Computed values

| Crystal | Symmetry | System | Functional | Remark | Result | experiment |
|---|---|---|---|---|---|---|
| MoIrNi | P21/m | - | MACE-MPA-0 (machine-learned potential) | - | VRH shear modulus G 116.5 GPa; Hill Young's modulus E<sub>H</sub> 303.8 GPa; ν (Hill average) 0.304; isotropic aggregate V<sub>P</sub> 5.421 km s⁻¹; shear sound speed (polycrystalline) 2.877 km s⁻¹; Debye characteristic temperature from elastic data 400.6 K | - |
| orthorhombic Pt<sub>5</sub>Co<sub>3</sub> | Pmm2 | - | PBEsol | - | calculated E<sub>g</sub> 0.00 eV | - |
| trigonal IrLiS<sub>2</sub> | P-3m1 | - | PBEsol | - | ε(0) 16.2 | - |
| monoclinic C<sub>22</sub>I<sub>14</sub> | C2/m | - | HSE06+D3 | - | calculated E<sub>g</sub> 2.09 eV | - |
| rhombohedral La<sub>2</sub>MgSiO<sub>6</sub> | R-3 | -1.2% biaxial strain in the (0001) plane | PBEsol | - | volume 10.8 Å³/atom | - |
| orthorhombic AuRb<sub>3</sub>Ge<sub>4</sub> | Pmmn | - | r²SCAN | - | volume 33.2 Å³/atom | volume 32.68 Å³/atom (diffraction) |
| HgZn4S2Te3 | R3m | -0.5% biaxial strain in the (0001) plane | PBEsol | - | energy relative to the unstrained structure 0.460 meV/atom; avg. in-plane stress (+ = tension) -0.485 GPa | - |
| trigonal Pb<sub>2</sub>BaTe<sub>3</sub> | P-3m1 | +0.5% biaxial strain in the (0001) plane | MACE-MPA-0 (machine-learned potential) | - | volume 38.5 Å³/atom | - |
| orthorhombic Cr<sub>2</sub>Zr<sub>2</sub>CN<sub>3</sub> | Imm2 | - | PBEsol+DMFT | - | largest long-lived d-shell local moment in the paramagnetic state 0.630 μB; largest instantaneous d-electron local moment 1.964 μB; quasiparticle mass renormalisation 1.648 | - |
| monoclinic VZrMoTe<sub>6</sub> | Cm | - | HSE06 | doubtful: it includes the strain energy of another functional's geometry | ΔH<sub>f</sub> -0.50 eV per atom | - |
| tetragonal ordered Mg<sub>0.4</sub>Zn<sub>0.6</sub>S | I-4m2 | - | r²SCAN | - | conduction-band effective mass 0.23 m_0 | - |
| Sc3Pd | Cmcm | - | PBEsol | - | calculated E<sub>g</sub> 0.00 eV | - |
| orthorhombic KTlS | Pnma | - | PBEsol | - | conduction-band effective mass 0.57 m_0 | - |
| D022 Al<sub>3</sub>Nb | - | +2% biaxial strain in the (110) plane | HISS | - | calculated E<sub>g</sub> 0.00 eV | unstrained Al3Nb (phase not stated): band gap 0 eV (metallic, no gap) |
| cubic Ni<sub>2</sub>NbMg | Fm-3m | - | TPSS | doubtful: it includes the strain energy of another functional's geometry | ΔH<sub>f</sub> -0.11 eV per atom | - |
| trigonal ZrSn<sub>2</sub>HfSe<sub>8</sub> | P3m1 | - | r2SCAN+rVV10 | - | calculated smallest valence-to-conduction band gap at the same k-point 1.240 eV | - |